Within MS-B86bl, SrMg₂InZn (space group I4mm, no. 107) (remark: doubtful: it includes the strain energy of another functional's geometry) is found to have an E_f of -0.23 eV per atom.

KAgPCl₆ (space group C2, no. 5) was studied in PET-MAD-S 1.6 (machine-learned potential) (remark: without LO-TO splitting), where its highest Γ-point phonon frequency equals 396 cm-1.

Within r2SCAN, Ba₂La₂O₂S₃ (space group C2/m, no. 12) is found to have a static relative permittivity of 15.3.

Within BLYP, TaMoRu₃Ag₃ (space group P6̄m2, no. 187) is found to have an average DOS within approximately ±0.2 eV of the Fermi level of 0.837 states/eV per atom.

MgBiSbF12 (space group P1) (+3% biaxial strain in the (001) plane) was studied in PET-OMat-S+D3(BJ) (machine-learned potential) (remark: without LO-TO splitting), where its highest Γ-point phonon frequency equals 668 cm-1.

MgCuAl (space group Imma, no. 74) (at 15 GPa) was studied in PET-OMAD-S (machine-learned potential) (remark: without LO-TO splitting), where its highest Γ-point phonon frequency equals 539 cm-1.

Mo₅W₃ (space group P4/mmm, no. 123) (lattice fixed to that of Ta₅W₃) was studied in LDA, where its computed bandgap energy equals 0.00 eV.

NbPt₃ (space group Pm3̄m, no. 221) ((001) in-plane biaxial strain of +1%, no out-of-plane cell relaxation) was studied in CHGNet 0.3.0 (machine-learned potential), where its strain energy equals 4.537 meV per atom and its mean in-plane stress (negative in compression) equals 4.885 GPa.

Within MVS, MnCoPtNi (space group Pmmm, no. 47) ((001) in-plane biaxial strain of +1.5%, no out-of-plane cell relaxation) is found to have a magnetic moment per atom of 1.73 μB per atom.

Within PBEsol, ScInN2 (space group Pmmm) is found to have a volume of 11.9 Å³/atom.

NaZn₂AlS₄ (space group I4̄2m, no. 121) was studied in HSE06, where its computed Eg (direct) equals 3.585 eV, its Hill-averaged shear modulus GH equals 22.85 GPa, its Hill-averaged Young's modulus equals 60.99 GPa, its second-order elastic constant C11 equals 87.37 GPa, its second-order elastic constant C12 equals 49.68 GPa and its second-order elastic constant C13 equals 52.75 GPa.

Within PBEsol, SnSi₄C₅ (space group I4̄, no. 82) is found to have a static relative permittivity of 11.4.

Within PBEsol, NiAlGe (space group P4/nmm, no. 129) is found to have a product of resistivity and electron mean free path in the ab plane of 10.45 10⁻¹⁶ Ω m², an out-of-plane (c-axis) ρλ product of 17.97 10⁻¹⁶ Ω m², a Voigt-Reuss-Hill Poisson ratio ν_VRH of 0.294, a longitudinal wave speed cL in a polycrystal of 5.826 km s⁻¹, an aggregate shear-wave velocity VS of 3.147 km s⁻¹ and a Debye temperature from elastic constants of 432.0 K.

MgScPdNi (space group F-43m) was studied in HSE06, where its E_f equals -0.64 eV per atom.

CdBeZn₂S₄ (space group R3m, no. 160) was studied in PBEsol, where its Debye temperature from elastic constants equals 338.7 K.

MnP-type VS (-1% (001) biaxial strain) was studied in HSE06, where its computed bandgap energy equals 0.00 eV.

RhGaS (space group Pmn2₁, no. 31) was studied in rVV10, where its computed bandgap energy equals 0.32 eV.

Mg2HfZr7Zn2 (space group I4mm) (+3% uniaxial strain along [001], other dimensions held) was studied in PBEsol, where its lowest optical-branch frequency at the BZ center (negative for an imaginary mode) equals 67.69 cm-1.

Experiment gives unstrained SnS2 (P-3m1) a band gap of 2.14 eV (300 K, optical absorption). 2H-SnS₂ (under uniaxial strain of +2.4% in the [112̄0] direction) was studied in LDA, where its computed bandgap energy equals 1.00 eV.

HfZrTiTe₆ (space group P312, no. 149) was studied in optB88-vdW, where its average DOS within approximately ±0.2 eV of the Fermi level equals 0.387 states/eV per atom.

HfZrO₄ (space group Pmn2₁, no. 31) (under uniaxial strain of +3% in the [100] direction) was studied in AM05, where its computed Eg (direct) equals 3.373 eV.

Within PBEsol, Ge₃S₂Se (space group C2/c, no. 15) is found to have a lowest optical-branch frequency at the BZ center (negative for an imaginary mode) of -91.50 cm-1.

Ge₃Bi₂S₆ (space group R3m, no. 160) was studied in vdW-DF2 (remark: doubtful: it includes the strain energy of another functional's geometry), where its E_f equals -0.31 eV per atom.

Within HSE06, Ta₆IrPd (space group I4/mmm, no. 139) is found to have an E_f of -0.31 eV per atom.